According to GGA-PBEsol, hexagonal Zr2PtPdGe2 (space group P-6m2) has an atomic volume of 16.9 A^3/atom.
According to HSE06+D3, γ-gallium(II) selenide (space group R3m) (uniaxial strain ∥ [11-20]: -0.8%) has an atomic volume of 24.9 A^3/atom. As measured, unstrained GaSe (P63/mmc) has a volume of 24.13 Å³/atom (diffraction).
According to PET-OMat-S (machine-learned potential), CdHgS2 (space group R3m) has an atomic volume of 26.5 A^3/atom.
At the r2SCAN+D3(BJ) level, tetragonal Fr4Na4Te3Se (space group I4mm) (uniaxial strain ∥ [110]: +3%) shows an atomic volume of 39.7 A^3/atom.
According to r2SCAN meta-GGA, hexagonal TaHf2AlB8 (space group P6/mmm) has an atomic volume of 9.4 A^3/atom.
At the DFT-LDA level, orthorhombic YGa (space group Cmcm) shows an atomic volume of 22.4 A^3/atom. In the lab, it shows a volume of 23.79 Å³/atom (diffraction).
According to GGA-PBEsol, tetragonal KInF2Cl2 (space group P4/mmm) has an atomic volume of 23.6 A^3/atom.
According to HSE06 hybrid DFT, tetragonal MgZn4O5 (space group I-4m2) has an atomic volume of 11.9 A^3/atom.
At the GGA-PBEsol level, tetragonal HfTiNbSn (space group P4mm) shows an atomic volume of 18.9 A^3/atom.
At the HSE06 hybrid DFT level, CrGe4 (space group Im-3m) shows an atomic volume of 18.7 A^3/atom.
According to PET-OMat-S (machine-learned potential), cubic Cu7Si (space group Fm-3m) has an atomic volume of 11.8 A^3/atom.
At the rMS-RPBEl level, tetragonal WPd2Ag (space group P4/mmm) shows an atomic volume of 15.5 A^3/atom.
According to r2SCAN meta-GGA, orthorhombic Hf2ZrVN4 (space group Pmmm) has an atomic volume of 11.3 A^3/atom.
According to WC, tetragonal barium tungsten oxide has an atomic volume of 16.6 A^3/atom.
According to GGA-PBEsol, BiInTe2 (space group R-3m) has an atomic volume of 32.2 A^3/atom.
At the rVV10 level, monoclinic Sc4SSeTe4 (space group Pm) shows an atomic volume of 28.2 A^3/atom.
At the AM05 level, rhombohedral Mg3Au3Ge (space group R-3m) shows an atomic volume of 19.3 A^3/atom.
According to r2SCAN meta-GGA, stannite Cu2CdSiTe4 (space group I-42m) has an atomic volume of 28.0 A^3/atom.
At the WC level, cubic V2MoRu (space group Fm-3m) shows an atomic volume of 13.7 A^3/atom.
According to GGA-PBEsol, Ta9Sn2Pb (space group C2/m) has an atomic volume of 18.3 A^3/atom.
At the HSE06 hybrid DFT level, orthorhombic Hf2CrN3 (space group Immm) (biaxially strained by +0.75% in the (001) plane) shows an atomic volume of 11.1 A^3/atom.
According to r2SCAN meta-GGA, CrB-type tungsten monoboride (uniaxial strain ∥ [010]: +1.2%) has an atomic volume of 10.4 A^3/atom. Measurements on unstrained WB (I41/amd) find a volume of 10.27 Å³/atom (diffraction).
According to HSEsol+SOC, Li2BaCaSb2 (space group P-3m1) has an atomic volume of 27.1 A^3/atom.
At the MACE-MPA-0 (machine-learned potential) level, tetragonal FeBe3 (space group P4/mmm) (uniaxial strain ∥ [110]: -0.8%) (remark: not the ground state) shows an atomic volume of 8.1 A^3/atom.
At the MACE-MPA-0 (machine-learned potential) level, InPO4 (space group I-4) shows an atomic volume of 18.6 A^3/atom. In the lab, InPO4 (Cmcm) shows a volume of 11.75 Å³/atom (diffraction).
According to BLYP, NaBaScWO6 (space group F-43m) has an atomic volume of 13.8 A^3/atom.
At the rev-vdW-DF2 level, Hf3ZrRh2 (space group P4/mmm) shows an atomic volume of 18.7 A^3/atom.
According to GFN1-xTB (tight binding), monoclinic GeSi3 (space group C2/m) has an atomic volume of 22.5 A^3/atom.
At the r2SCAN meta-GGA level, cubic ZrNbV4 (space group F-43m) (uniaxial strain ∥ [111]: -1%) shows an atomic volume of 15.7 A^3/atom.
According to r2SCAN+D3(BJ), CaAl2O4 (space group P21/m) has an atomic volume of 10.2 A^3/atom. Experimentally, CaAl2O4 (P21/c) has a volume of 12.73 Å³/atom (diffraction).
According to GGA-PBEsol, B2 NiMn (uniaxial strain ∥ [111]: +4.5%) has an atomic volume of 12.1 A^3/atom. Experiment gives unstrained NiMn (Pm-3m) a volume of 13.23 Å³/atom (diffraction).
At the SCAN0 level, rhombohedral NaKSe (space group R-3m) shows an atomic volume of 33.9 A^3/atom. As measured, NaKSe (Pnma) has a volume of 28.00 Å³/atom (diffraction).